Computed values

According to DFT-PBE, HgBi₂O₆ in P4₂/mnm has an average volume per atom of 15.0 Å³/atom.
According to DFT-PBE, Ba2SrTi3O9 in P4mm (+1% biaxial strain in the (100) plane) has a lattice parameter c of 12.56 Å, a D_calc of 5.418 g/cm^3, an avg. NN distance r_NN of 2.083 Å, a minimum distance from Sr to its nearest neighbors of 2.678 Å, a distance from Sr to its farthest first-shell neighbor of 2.977 Å and an out-of-plane strain ε_⊥ for the (100) orientation of -0.690 %.
At the DFT (LDA) level, ordered CoGe₀.₅Si₀.₅ in P2₁ (+1.5% shear strain between [010] and [001]) shows a strain energy of 0.883 meV atom⁻¹ and a τ_shear of 1.732 GPa.
According to SCAN, FeCoNi in I4mm has a magnetization M of 1.72 μB/atom. As measured, Fe0.3333Co0.3333Ni0.3333 (alloy, Fm-3m) has a saturation moment per atom of 1.7 μB (5 K, SQUID magnetometry).
According to DFT-PBEsol, antifluorite potassium hexachlorostannate has a length of lattice vector a of 9.920 Å, a D_calc of 2.787 g/cm^3 and an avg. NN distance r_NN of 2.675 Å. In experiments on it, a = 9.988 Å and the density is 2.7 g/cm³ (specific gravity).
According to DFT-PBEsol, Pb₂SnTiO₆ in Amm2 (+0.5% biaxial strain in the (001) plane) has an average volume per atom of 13.1 Å³/atom.
At the DFT-PBE level, PdIn in Pm-3m shows a D(E) averaged from about 0.2 eV below to about 0.2 eV above E_F of 0.396 states/eV per atom and an average Fermi velocity of 9.445 10⁵ m/s.
At the PBE+D3(BJ) level, Zn₆S₂Se₃Te in Cm (-1.2% uniaxial strain along [010]) shows a m_e* of 0.12 mₑ.
According to r2SCAN+rVV10, cubic germanium selenide (at 2 GPa) has an average volume per atom of 21.3 Å³/atom. In experiments on GeSe (Pnma) at ambient pressure, the volume is 22.91 Å³/atom (diffraction).
At the SevenNet-l3i5 (machine-learned potential) level, ScZnInO₄ in R3m (+2% biaxial strain in the (0001) plane) shows an average volume per atom of 13.4 Å³/atom.
According to DFT-PBEsol, titanium nitride (TiN) (-2% uniaxial strain along [001]) has an average volume per atom of 9.2 Å³/atom. As measured, unstrained TiN (Fm-3m) has a volume of 9.49 Å³/atom (diffraction).
According to DFT-PBEsol, ordered CsPbCl₁.₅I₀.₅Br in Pmm2 (+1% biaxial strain in the (001) plane) has a reciprocal of the direction-averaged inverse hole effective mass of 0.193 mₑ, a strain energy of 1.106 meV atom⁻¹ and an average of the two in-plane principal stresses (tension taken as positive) of 0.445 GPa.
At the DFT (r2SCAN) level, YInAlN₃ in Imm2 (at 4 GPa) shows a length of lattice vector a of 3.170 Å, a b-axis lattice constant of 4.653 Å, a lattice parameter c of 9.544 Å, a D_calc of 6.433 g/cm^3, an avg. NN distance r_NN of 2.165 Å and a minimum distance from N to its nearest neighbors of 2.095 Å.
At the DFT-PBE level, SrTi2Si2 in P4mm shows a formation enthalpy of -0.18 eV/atom.
According to DFT-PBE, rubidium-intercalated graphite (RbC₈) (+2.4% uniaxial strain along [010]) has an average volume per atom of 13.7 Å³/atom.
At the DFT (r2SCAN) level, Sn₄ZnSe₅ in I4/mmm (at 1 GPa) shows an average volume per atom of 26.0 Å³/atom.
At the SevenNet-0 (machine-learned potential) level, rock-salt indium nitride in Fm-3m shows a maximum zone-centre phonon frequency ω_max of the modelled cell of 348.3 1/cm.
At the DFT-PBEsol level, Ca2HfZrO6 in P4/mmm (remark: doubtful) shows a reciprocal of the direction-averaged inverse hole effective mass of 1.262 mₑ.
At the PBEsol+D3(BJ) level, Bi₂Te₂S in R-3m (+2.4% biaxial strain in the (0001) plane) shows a lowest ω_opt(Γ) (< 0 if imaginary) of 47.20 1/cm.
According to DFT-PBE, MgZn₆O₇ in Cm (+1.5% biaxial strain in the (001) plane, other dimensions held) has a reciprocal of the direction-averaged inverse hole effective mass of 0.494 mₑ, a strain energy of 4.415 meV atom⁻¹ and an average of the two in-plane principal stresses (tension taken as positive) of 3.983 GPa.
According to DFT (r2SCAN), La₂TiMnO₆ in Fm-3m has a magnetization M of 0.10 μB/atom.
According to DFT-PBE, ordered Sn₀.₂Si₀.₈C in R3m (at 6 GPa) has a lowest ω_opt(Γ) (< 0 if imaginary) of 98.74 1/cm.
At the DFT-PBE level, Zr₂Rh₄AlSb in R-3m (+2% biaxial strain in the (0001) plane) shows a D(E) averaged from about 0.2 eV below to about 0.2 eV above E_F of 0.493 states/eV per atom.
According to DFT-PBE, rutile palladium dioxide (at 8 GPa) has an average volume per atom of 10.8 Å³/atom.
According to DFT-PBEsol, SbCoS₃ in P4mm (at 5 GPa) has a length of lattice vector a of 4.128 Å, a lattice parameter c of 5.103 Å, a D_calc of 5.288 g/cm^3, an avg. NN distance r_NN of 2.241 Å, a minimum distance from Sb to its nearest neighbors of 2.660 Å and a distance from Sb to its farthest first-shell neighbor of 2.660 Å.
According to DFT-PBE, MnFePtNi5 in Amm2 has a D(E) averaged from about 0.4 eV below to about 0.4 eV above E_F of 0.817 states/eV per atom, a spin polarization near E_F of -27.64 % and a highest spin moment of any atom of 3.438 Bohr magnetons.
At the PET-OMat-S (machine-learned potential) level, In₅GaP₆ in Pm shows a lowest ω_opt(Γ) (< 0 if imaginary) of 48.33 1/cm.
At the DFT-PBEsol level, BaPb₂S₃ in P-3m1 shows a B_0 of 55 GPa.
At the MACE-MPA-0 (machine-learned potential) level, Bi₂FeAlO₆ in R3 (-0.75% biaxial strain in the (0001) plane) shows an average volume per atom of 12.2 Å³/atom.
At the LDA (VWN) level, Al₅InN₆ in P4/mmm shows a calculated minimum direct band gap of 3.388 eV.
According to DFT-PBE, ZrMn₂Fe₄Al₆ in Immm has a magnetization M of 0.83 μB/atom.
At the revPBE level, Co₃NiFe₈ in Pm-3m shows a D(E) averaged from about 0.4 eV below to about 0.4 eV above E_F of 0.814 states/eV per atom, a spin polarization near E_F of -60.52 % and a highest spin moment of any atom of 2.730 Bohr magnetons.